{"formula": "SnGeSi10", "sg": "Cm", "case": "-3% biaxial strain in the (100) plane", "xc": "AM05", "energy relative to the unstrained cell [meV/atom]": 24.86, "mean in-plane stress, positive in tension [GPa]": -6.404}
{"formula": "Rh-Co compound RhCo7", "sg": "C2/m", "case": "+1% uniaxial strain along [001]", "xc": "PET-OMat-S (machine-learned potential)", "volume [Å³/atom]": 11}
{"formula": "vanadium sulfide V3S4", "sg": "P63/m", "case": "-0.8% uniaxial strain along [11-20]", "xc": "DFT (r2SCAN)", "lattice constant c [Å]": 3.249, "density [g/cm³]": 4.051, "mean distance to the nearest neighbour [Å]": 2.332, "shortest distance from S to its first shell of neighbours [Å]": 2.314, "longest distance from S to its first shell of neighbours [Å]": 2.529, "mean transverse strain [%]": 0.203, "experimental value": "unstrained V3S4 (P63/m): a = 9.118, c = 3.304 Å (295 K, diffraction)"}
{"formula": "barium titanium ruthenium oxide Ba2TiRuO6", "sg": "P4/mmm", "xc": "MACE-MPA-0 (machine-learned potential)", "remark": "without LO-TO splitting", "top optical phonon [cm-1]": 561}
{"formula": "B2NP", "sg": "P-6m2", "xc": "SevenNet-0 (machine-learned potential)", "remark": "doubtful: it includes the strain energy of another functional's geometry", "energy of formation [eV/atom]": 0.2}
{"formula": "ordered InP0.4As0.6", "sg": "Imm2", "xc": "DFT (LDA)", "energy of formation [eV/atom]": -0.2}
{"formula": "MnO2", "sg": "I4/m", "case": "spins alternating (001) planes", "xc": "DFT (r2SCAN)", "largest spin moment on one atom [μB]": 2.759, "energy relative to the ferromagnetic start [meV per Mn atom]": -38.09, "experimental value": "MnO2 (P42/mnm): ordered moment = 2.34 μB (for Mn)"}
{"formula": "ordered Sn0.5Ge0.25Si0.25", "sg": "Cm", "xc": "MS2", "density of states within about 0.2 eV of the Fermi level [states/eV per atom]": 0.357, "mean Fermi velocity [10⁵ m/s]": 9.535}